K4BeAsP in R3m by PET-OMAD-S (machine-learned potential) (remark: without LO-TO splitting) => highest optical phonon frequency at Γ 824 cm^-1
TaMo2 in P63/mmc by LDA => D(E) averaged from about 0.4 eV below to about 0.4 eV above EF 1.016 states/eV per atom
NbTiMoTe6 in P3m1 by rVV10 => crystal density 6.729 g/cm3, average nearest-neighbor distance 2.806 angstrom, unit-cell parameter a 3.718 angstrom, unit-cell parameter c 20.66 angstrom, ⟨d⟩ from the Te site to its 3 NNs 2.808 angstrom
Tl3SeO4F in I4/mcm by LAK (remark: doubtful) => average electron effective mass 0.73 m0
CdZrO3 in Pnma, at 5 GPa by HSE06 => volume per atom 12 Å³/atom
SiO2 in Ama2 by HSE06 => volume per atom 16 Å³/atom [lab value: SiO2 (P3221): volume 12.58 Å³/atom (298 K, diffraction)]
Pd3Al in Fm-3m by r2SCAN => unit-cell parameter a 6.164 angstrom, crystal density 9.819 g/cm3, average nearest-neighbor distance 2.669 angstrom
delta′-NbN in P63/mmc, optimized at 1.5 GPa, initially NiAs-type by r2SCAN => calculated energy gap 0.0 eV [lab value: NbN (Fm-3m) at ambient pressure: band gap 0 eV (a metal, no gap)]
C4MnNS5 in C2/c by HSE06 => average electron effective mass 2.00 m0
Mg2Si2SbPAs2 in P1 by SevenNet-0 (machine-learned potential) => bulk modulus B 56 GPa
Al3GaP4S12Se4 in P1, biaxial ε∥ = -0.5%, (001) plane by r2SCAN => longest Al–X distance (X = first-shell neighbor) 2.396 angstrom, relative change in the (001) interplanar spacing 0.402 %
Ti2NbTe4 in C2/m by r2SCAN => D(E) averaged from about 0.2 eV below to about 0.2 eV above EF 0.541 states/eV per atom, DOS spin polarization near EF 56.30 %, largest atomic spin magnetic moment 0.909 μ_B